B3LYP run on ScTaO4 [P-4m2] finished: calculated minimum direct energy gap = 4.853 eV
HSE06@PBE run on CdZn3Se4 [Pmm2], +3.6% biaxial strain in the (100) plane, other dimensions held finished: calculated minimum direct energy gap = 1.377 eV [measured: CdZn3Se4 (alloy, F-43m): band gap = 2.46 eV (film, 15 K, photoluminescence)]